DFT results

- CuPt-ordered GaAs0.5Sb0.5: PET-MAD-S 1.6 (machine-learned potential) Hill shear modulus 34.35 GPa, polycrystalline Young's modulus (Hill) 85.60 GPa, second-order elastic constant C11 105.8 GPa, second-order elastic constant C12 32.25 GPa, second-order elastic constant C13 27.94 GPa, second-order elastic constant C33 118.1 GPa
- LiCaAlF6 (lithium calcium aluminum fluoride) [P-31m]: PET-MAD-S 1.6+D3(BJ) (machine-learned potential) formation energy -3.57 eV per atom
- Au2Y [P6/mmm], at 3 GPa: DFT (PBEsol) mean atomic volume 20.1 Å^3/atom
- Al2EuSi2 [P-3m1]: DFT (PBE) magnetic moment per atom 1.37 Bohr magnetons per atom; vs experimental value: saturation moment per atom 1.4 μB (single crystal, in a saturating field, 2 K, SQUID magnetisation)
- ZnSnO3 [R32], at 5 GPa: DFT (r2SCAN) calculated lowest direct band-gap energy E_dir 2.022 eV; vs experimental value: ZnSnO3 (R-3) at ambient pressure: optical gap 3.7 eV (at an unstated temperature, by optical absorption)
- ordered CaHf0.5Zr0.5O3 [P4/mmm], in the Sr2HfZrO6 lattice: HSE06@PBE calculated E_gap 5.21 eV
- SSe2 [C2]: DFT (LDA) mean atomic volume 21.9 Å^3/atom
- NaAlO2 (sodium aluminate) [Fd-3m]: DFT (PBE) mean atomic volume 16.1 Å^3/atom